Within DFT-LDA, the (001) surface of theta-aluminum(III) oxide (22.0 Å film) is found to have an electron affinity of 4.19 eV. Experimentally, Al2O3 (amorphous) has an electron affinity of 3 eV.
Within DFT (PBE), an atomically thin sheet of Hf₂S₃Se₃Sn (Cm) (2 layers) (remark: doubtful) is found to have an electron affinity of 5.65 eV.
The (010) surface of Al₅As₃PSb (Imm2) (6.1 Å film) was studied in r2SCAN meta-GGA (remark: doubtful: the cell's symmetry or starting geometry may have kept it from a lower structure), where its electron affinity equals 5.05 eV.
Within r2SCAN+rVV10, an atomically thin sheet of BrCl₃Mg₂ (C2/m) (1 layer) is found to have an electron affinity of 1.77 eV.
Within HSE06@PBE, the (11-20) surface of CuPt-ordered AlAs₂Ga (4.0 Å film) is found to have an electron affinity of 3.43 eV.
The (010) surface of AuAlAsBr (Cc) (22.8 Å film) was studied in r2SCAN+D4, where its electron affinity equals 3.46 eV.
A (11-20) thin film of magnesium selenide (MgSe) (about 8 Å thick, with S for the outermost Se) was studied in PW91, where its electron affinity equals 3.45 eV.
The (100) surface of β-lithium metagallate (10.8 Å film) was studied in HSE06 hybrid DFT, where its electron affinity equals 3.21 eV.
Within RPBE, the (11-20) surface of HgZnSe2 (P3m1) (8.3 Å film) is found to have an electron affinity of 4.19 eV.
The (100) surface of CsP₂S₆Tl (Imm2) (7.1 Å film) was studied in DFT (PBEsol), where its electron affinity equals 3.89 eV.
Within HSE06@PBE, the (11-20) surface of CdSSeZn (P3m1) (6.1 Å film) is found to have an electron affinity of 3.71 eV.
An atomically thin sheet of SSb₄SeTe₄ (Cm) (1 layer) was studied in PBE0@PBE (remark: doubtful), where its electron affinity equals 4.21 eV.
Within r2SCAN+D3(BJ), the (110) surface of SrCaSbI (P4/mmm) (9.9 Å film) is found to have an electron affinity of 2.85 eV.
Within PBE0@PBE, the (010) surface of SnSiO4 (P21212) (9.8 Å film) is found to have an electron affinity of 4.36 eV.
Within DFT (PBE), the (100) surface of GeO₄Si (Cmmm) (9.2 Å film) is found to have an electron affinity of 5.42 eV.
The (0001) surface of β-trisilicon tetranitride (P6₃/m) (7.3 Å film) was studied in PBE0@PBE, where its electron affinity equals 3.04 eV. In the lab, Si3N4 (amorphous) shows an electron affinity of 2 eV.
Within DFT-LDA, an atomically thin sheet of tungsten(IV) sulfide (WS₂) (P6₃/mmc) (1 layer) is found to have an electron affinity of 4.05 eV. Measurements on WS2 (R3m) find an electron affinity of 3.62 eV (film, 1 layer, inverse photoemission with UPS).
Within PBE+D3, the (110) surface of chalcopyrite As₂MgSn (6.5 Å film) is found to have an electron affinity of 4.57 eV.
The (11-20) surface of Si₅Sn (P3m1) (4.0 Å film, hydrogen-capped) was studied in DFT (PBE), where its electron affinity equals 3.01 eV.
Within HSEsol, the (110) surface of KI (Pm-3m) (12.3 Å film) is found to have an electron affinity of 1.82 eV. In the lab, KI (Fm-3m) shows an electron affinity of 1.1 eV.
The (100) surface of hafnium zirconate (HfZrO₄) (Cmmm) (10.4 Å film) was studied in DFT (PBE), where its electron affinity equals 4.36 eV.
A neutral Se-on-Te antisite (site 3 of 8) in a sheet of Bi5SbSeTe8 (30-atom cell) was studied in HSEsol, where its electron affinity equals 4.50 eV.
Within HSE06 hybrid DFT, a (11-20) film of CdHgS2 (about 8 Å thick, with Se for the outermost S) is found to have an electron affinity of 4.09 eV.
Within r2SCAN+D3(BJ), an atomically thin sheet of Ga₄S₃Se (Cm) (1 layer) (remark: doubtful) is found to have an electron affinity of 3.56 eV.
Within r2SCAN meta-GGA, the (100) surface of CdGeTe₄Tl₂ (I-42m) (8.3 Å film) is found to have an electron affinity of 4.31 eV.
Within DFT (PBEsol), the (111) surface of cubic SrF2 (Fm-3m) (13.2 Å film) is found to have an electron affinity of 1.25 eV.
Within PBE+D3, the (10-10) surface of wurtzite gallium monoarsenide (P6₃mc) (14.1 Å film) is found to have an electron affinity of 4.24 eV. Measurements on GaAs (cubic, F-43m) find an electron affinity of 4.07 eV.
Within r2SCAN+D3(BJ), an atomically thin sheet of HfS₂Se₂Ti (P2/m) (3 layers) is found to have an electron affinity of 5.56 eV.
Within WC, the (11-20) surface of AlGa₂P₃ (P3m1) (5.7 Å film) is found to have an electron affinity of 5.04 eV.
Within DFT-LDA, the (100) surface of Zn5S4Te (I-4m2) (3.9 Å film) (remark: doubtful: the cells may differ in a second way, such as a distortion that only some of them made, so their differences needn't come from the stated change) is found to have an electron affinity of 3.34 eV.
Within DFT (PBE), the (101) surface of indium(II) telluride-I (8.3 Å film) is found to have an electron affinity of 3.93 eV.
Within DFT-LDA, an atomically thin sheet of MgO₃Sn₂ (Cmme) (1 layer) is found to have an electron affinity of 2.63 eV.